DFT results

PBE+D3(BJ) predicts that STeW (space group P-6m2) ((0001) plane strained biaxially by -2.4%) (remark: without LO-TO splitting) has a top optical phonon of 417 cm-1.
PET-OMAD-S (machine-learned potential) predicts that Ag3Hg (space group Pm-3m) (in the HgTi3 lattice) (remark: without LO-TO splitting) has a top optical phonon of 167 cm-1.
PBE+D3 gives CdHgI4 (space group P-4m2) (-2.25% biaxial strain in the (001) plane) (remark: without LO-TO splitting) a top optical phonon of 171 cm-1.
DFT-PBEsol predicts that C2K2Pt (space group P-3m1) ((11-20) plane strained biaxially by +3%) (remark: without LO-TO splitting) has a top optical phonon of 1721 cm-1. Measurements on unstrained C2K2Pt (P-3m1) find a highest zone-centre phonon of 1840 cm⁻¹ (powder, Raman).
PBE+D3(BJ) predicts that 4H-tin disulfide ((0001) plane strained biaxially by -1.6%) (remark: without LO-TO splitting) has a top optical phonon of 362 cm-1. Experimentally, unstrained SnS2 (P-3m1) has a highest zone-centre phonon of 339 cm⁻¹ (single crystal, room-temperature far-infrared reflectivity).
DFT (LDA) gives IrMoSi (space group F-43m) (remark: without LO-TO splitting) a top optical phonon of 298 cm-1.
DFT-PBE predicts that Ce2O6Zr (space group P-3m1) ((0001) plane strained biaxially by +0.8%) (remark: without LO-TO splitting) has a top optical phonon of 543 cm-1.
DFT-PBE predicts that Al3As2P (space group Imm2) (at p = 3 GPa) (remark: without LO-TO splitting) has a top optical phonon of 430 cm-1.
PBE+D3(BJ) gives PtS4Zr (space group P3m1) (remark: without LO-TO splitting) a top optical phonon of 343 cm-1.
PET-OMat-S (machine-learned potential) gives a freestanding sheet of germanium selenide (isotropic in-plane strain of -3%) (remark: doubtful: it relaxed to a cell whose proportions differ from the given one's by over 8%; without LO-TO splitting) a top optical phonon of 224 cm-1.
GFN1-xTB (tight binding) predicts that In3PAs2 (space group P3m1) (-1% uniaxial strain along [0001]) (remark: without LO-TO splitting) has a top optical phonon of 335 cm-1.
DFT-PBEsol predicts that OsPt2Ni (space group P4/mmm) (remark: without LO-TO splitting) has a top optical phonon of 216 cm-1.
EAM (force field) predicts that CoCu2 (space group C2/m) (remark: without LO-TO splitting) has a top optical phonon of 293 cm-1.
SevenNet-0 (machine-learned potential) predicts that BiLaO6Sc2 (space group P-3m1) (remark: without LO-TO splitting) has a top optical phonon of 680 cm-1.
DFT (LDA) gives 1T-hafnium diselenide (space group P-3m1) (remark: without LO-TO splitting) a top optical phonon of 220 cm-1.
DFT-PBEsol predicts that ordered CoGa0.5Al0.5 (space group P4/mmm) (+3% axial strain along [110] at fixed cross-section) (remark: without LO-TO splitting) has a top optical phonon of 353 cm-1.
DFT-PBE gives LiBiGe2O6 (space group P4/mmm) (at 9 GPa) (remark: without LO-TO splitting) a top optical phonon of 897 cm-1.
DFT-PBE gives BaMgSe2 (space group R-3m) (at p = 4 GPa) (remark: without LO-TO splitting) a top optical phonon of 247 cm-1.
DFT (LDA) predicts that wurtzite CuCl (space group P63mc) (+3% biaxial strain in the (0001) plane, other dimensions held) (remark: without LO-TO splitting) has a top optical phonon of 260 cm-1. Experiment gives unstrained CuCl (F-43m) a highest zone-centre phonon of 166 cm⁻¹ (4.2 K, inelastic neutron scattering).
DFT (LDA) predicts that diamond cubic tin (remark: without LO-TO splitting) has a top optical phonon of 196 cm-1. Experiment gives Sn (diamond cubic (alpha-Sn), Fd-3m) a highest zone-centre phonon of 198 cm⁻¹ (film, 300 K, Raman spectroscopy).
PET-MAD-S 1.6+D3(BJ) (machine-learned potential) predicts that CuPt-ordered InP0.5As0.5 (ε_[0001] = -0.5%, uniaxial) (remark: without LO-TO splitting) has a top optical phonon of 306 cm-1.
DFT-PBE gives titanium carbide (space group Fm-3m) (in the HfC lattice) (remark: without LO-TO splitting) a top optical phonon of 301 cm-1.
PET-OMat-S (machine-learned potential) predicts that HgPbTe2 (space group R-3m) (remark: without LO-TO splitting) has a top optical phonon of 101 cm-1.
DFT-PBE predicts that Ga4NP3 (space group P-4m2) (+4.5% shear deformation between [100] and [001]) (remark: without LO-TO splitting) has a top optical phonon of 457 cm-1.